AM05 run on thortveitite-type Mn2P2O7 in C2/m, +1% biaxial strain in the (100) plane finished: magnetic moment = 0.91 μB/atom
HSE06@PBE run on MoHfLi₂O₆ in R3, rhombohedral finished: calculated band gap = 4.31 eV
DFT-PBEsol run on SnAu₂Ag in Pmm2, orthorhombic finished: formation energy = -0.10 eV/atom
DFT-r2SCAN run on ordered AlP₀.₄As₀.₆ in R3m, rhombohedral, -1% biaxial strain in the (0001) plane finished: hole mass (harmonic mean over directions) = 0.322 m_e
MEAM (force field) run on Ni₂Pd in Immm, orthorhombic, +0.75% uniaxial strain along [001] finished: energy relative to the unstrained cell = 0.355 meV/atom, uniaxial stress, positive in tension = 1.204 GPa
MACE-MPA-0 (machine-learned potential) run on Pt₇Co₆Fe in P4/mmm, tetragonal, -1% biaxial strain in the (001) plane finished: energy relative to the unstrained cell = 2.795 meV/atom, mean in-plane stress, positive in tension = -3.417 GPa
revTPSS run on LiCu3Sn2 in P-3m1 finished: density of states within about 0.4 eV of the Fermi level = 0.373 states/eV per atom
DFT (LDA) run on Co₂LaAs₂ in I4/mmm, tetragonal, -1.5% biaxial strain in the (001) plane finished: magnetic moment = 0.27 μB/atom [measured: unstrained Co2LaAs2 (I4/mmm): saturation moment per atom = 0.2 μB (single crystal, 2 K, magnetization against field)]
DFT-PBE run on PtPdCo2Si4 in Pm finished: formation energy = -0.59 eV/atom
SevenNet-l3i5 (machine-learned potential) run on ε-Cu3Sn in Pmmn, +1.2% biaxial strain in the (001) plane finished: volume = 14.5 Å³/atom [measured: unstrained Cu3Sn (Pmmn): volume = 14.05 Å³/atom (diffraction)]
DFT-PBE run on bcc Ta finished: volume = 18.3 Å³/atom [measured: volume = 18.01 Å³/atom (diffraction)]
DFT-PBE run on ordered Ge₀.₂₅Si₀.₇₅ in P2₁/m, monoclinic, at 3 GPa finished: lowest optical phonon at the zone centre (negative if imaginary) = 63.31 cm⁻¹
DFT-PBEsol run on Zr₂N₂O in I4/mmm, tetragonal finished: density = 4.291 g/cm³, mean distance to the nearest neighbour = 2.033 Å, lattice constant a = 3.990 Å, lattice constant c = 11.01 Å, mean distance from the Zr site to its 4 nearest neighbours = 2.100 Å
DFT-PBE run on PbFI, atomically thin sheet, -0.75% biaxial strain in its plane finished: ionization potential = 6.53 eV
PBE0 run on Zn4Te3Se in P-43m finished: calculated band gap = 2.72 eV
PBE+D3(BJ) run on NaBH₈O₇ in P1̄, triclinic, +1% biaxial strain in the (001) plane finished: electron effective mass = 2.51 m_e
PET-MAD-S 1.6+D3(BJ) (machine-learned potential) run on YIn2N3 in P-3m1 (remark: without LO-TO splitting) finished: highest zone-center phonon = 582 cm-1
HSEsol run on K₂TeCl₆ in Fm3̄m, cubic, at 1 GPa finished: calculated smallest direct gap = 3.339 eV
DFT-PBE run on BaGe in Cmcm, orthorhombic, +2% uniaxial strain along [100], other dimensions held finished: density of states within about 0.2 eV of the Fermi level = 0.333 states/eV per atom, mean Fermi velocity = 3.592 10⁵ m/s, energy relative to the unstrained cell = 2.417 meV/atom, uniaxial stress, positive in tension = 1.226 GPa
HSEsol run on ordered GaTe₀.₅Se₀.₅ in R3m, rhombohedral, at 4 GPa finished: calculated smallest direct gap = 0.893 eV [measured: GaTe0.5Se0.5 (alloy, monoclinic, C2/m): band gap = 1.8 eV (nanostructure, photoluminescence)]
r²SCAN+D3(BJ) run on SnBaO₂Te in P4/mmm, tetragonal finished: density of states at the Fermi level = 0.226 states/eV per atom
DFT (LDA) run on AlGa₄P₂As₃ in R3m, rhombohedral finished: volume = 21.2 Å³/atom
DFT-PBE run on CdZn3Te4 in P3m1 finished: calculated band gap = 0.76 eV
GFN1-xTB (tight binding) run on ordered InP₀.₇₅As₀.₂₅ in Cm, monoclinic, -1% biaxial strain in the (010) plane finished: energy relative to the unstrained cell = 1.709 meV/atom, mean in-plane stress, positive in tension = -1.016 GPa